r²SCAN+U run on GaFe2Bi3O9 in #9 finished: max. atomic moment = 3.91 μ_B, energy of the lowest non-ferromagnetic order relative to the ferromagnetic state = -149.5 meV per magnetic atom
r²SCAN+rVV10 run on CdBaSiS4 in #40 finished: maximum electromechanical coupling coefficient k_t² = 2.3 %, d_33,max = 8.2 pC/N, piezoelectric coefficient e_33 along the direction of its maximum = 0.34 C m⁻², max. clamped-film piezoelectric constant e31,f = 0.29 C m⁻², piezoelectric voltage coefficient g_33 along the direction of its maximum = 103.9 mV m/N, largest ratio of the squared effective piezoelectric coefficient e31,f to the absolute permittivity = 1.0 GPa
hybrid DFT (HSE06) run on LiCu2TaTe4 in P-42m finished: atomic volume = 30.0 A^3/atom
DFT (r2SCAN) run on CaH2(2 1 0) surface in #136 finished: E_surf = 0.43 J m-2
DFT (r2SCAN) run on Dy2Pd2Pb in P4/mbm finished: atomic volume = 22.1 A^3/atom [measured: volume 21.96 Å³/atom (diffraction)]
DFT (r2SCAN) run on LaWB4 in Pbam finished: shear modulus of elasticity = 177 GPa, Young's modulus E = 411 GPa
DFT (r2SCAN) run on ZnCuLi4Si2 in #122 finished: heat of formation = -0.30 eV per atom
DFT (r2SCAN) run on Ga2ZnIr(2 1 2) surface in #136 finished: E_surf = 1.40 J m-2
DFT (r2SCAN) run on K2LaAgB2O6 in #14 finished: shear modulus of elasticity = 26 GPa, Young's modulus E = 69 GPa
DFT (r2SCAN) run on In3S4 in #12 finished: heat of formation = -0.70 eV per atom
r²SCAN's bands fitted to HSE06's (with spin-orbit coupling) run on HgCd2ZnSb4 in P21, temperature: 600, bands: hse06, carriers: holes, doping: 19 finished: band gap used in the calculation (HSE06 with spin-orbit coupling) = 0.26 eV
ensemble Monte Carlo (on r²SCAN's valleys corrected by HSE06) run on InAgGeSe4 in #82, bands: hse06, direction: fastest, kelvin: 300, field: 100, length: 50 finished: average electron transit velocity for the first 50 nm traveled in a 100 kV/cm field = 3.12 10⁷ cm/s, μ_e along the field (Monte Carlo) = 900 cm²/Vs
hybrid DFT (HSE06) run on BaPd2O3 in I41/amd finished: calculated smallest direct gap = 3.01 eV
HSE06 with independent particles, at long wavelengths run on GaBi5F6 in #155, wavelength: 193 finished: n(0) (HSE06, IPA) = 3.17, HSE06 independent-particle birefringence in the long-wavelength limit = 0.677
DFT (r2SCAN) run on wurtzite BeTe finished: atomic volume = 22.7 A^3/atom
DFT (r2SCAN) run on SnTiO4 in #29 finished: atomic volume = 11.7 A^3/atom
r²SCAN+U run on TaCrO4 in #65 finished: K_0 = 237 GPa [measured: TaCrO4 (alloy, P42/mnm): bulk modulus 181 GPa]
Boltzmann equation in r²SCAN+U run on Mn2CoO3 in #131, temperature: 300 finished: mean phonon Γ/ω at 300 K (r2SCAN+U BTE) = 2.53 %, proportion of κ_lat due to intermode phonon tunnelling at 300 K (Boltzmann transport, r²SCAN+U) = 4.42 %
DFT (r2SCAN) run on AlSrGeBO6 in #14 finished: volumetric mass density = 4.74 g cm⁻³, formation energy with respect to competing phases = 100 meV per atom, E_coh per atom = 5.92 eV per atom
DFT (r2SCAN) run on PrNi2 in Fd-3m (remark: 4f levels left out) finished: calculated band gap = 0.00 eV
r²SCANh, of the electrons alone, at long wavelengths run on La2InN3 in C2/c finished: n_max − n_min = 0.201, real part of the refractive index = 2.698
DFT (r2SCAN) run on ZnPr2Ge4 in #62 finished: atomic volume = 21.9 A^3/atom
Boltzmann equation in r²SCAN+rVV10 run on In27Cs8Sb19 in #146, temperature: 300 finished: mean κ_lat at T = 300 K obtained by solving the phonon Boltzmann equation with r2SCAN force constants = 0.68 W/mK, smallest eigenvalue of the κ_L tensor at 300 K (r2SCAN-BTE) = 0.68 W/mK, highest-to-lowest directional ratio of lattice thermal conductivity κ_l at 300 K obtained by solving the BTE with r2SCAN force constants = 1.04, r2SCAN+vdW average phonon linewidth-to-frequency ratio at 300 K = 1.7 %, proportion of κ_lat due to interband phonon tunnelling at 300 K (r2SCAN with vdW interactions) = 20 %
r²SCAN+U run on NiMgO2 in #123 finished: lowest optical phonon frequency at Γ = 228 cm-1
DFT-PBEsol run on W4B3 in #44 finished: atomic volume = 11.3 A^3/atom
r²SCAN+rVV10 run on C14 Mn2Ta finished: volumetric mass density = 11.48 g cm⁻³, E_coh per atom = 5.20 eV per atom, DOS(E_F) = 0.797 per eV per atom
hybrid DFT (HSE06) run on Y4O5S in P-3m1 finished: heat of formation = -3.50 eV per atom
DFT (r2SCAN) run on ZnSi4C3N2 in I-4m2 finished: heat of formation = -0.52 eV per atom
r²SCAN+rVV10 run on BF12C2ClO2(1 1 1) surface in #1 finished: E_surf = 0.10 J m-2
hybrid DFT (HSE06) run on Ga6LiSi in #74 finished: calculated smallest direct gap = 1.20 eV
r²SCANh run on OsFeCa2O6 in #14 finished: heat of formation = -2.25 eV per atom
DFT (r2SCAN) run on HfBiSrO4(1 0 1) surface in #107 (remark: perhaps lowered by a distortion) finished: E_surf = 0.38 J m-2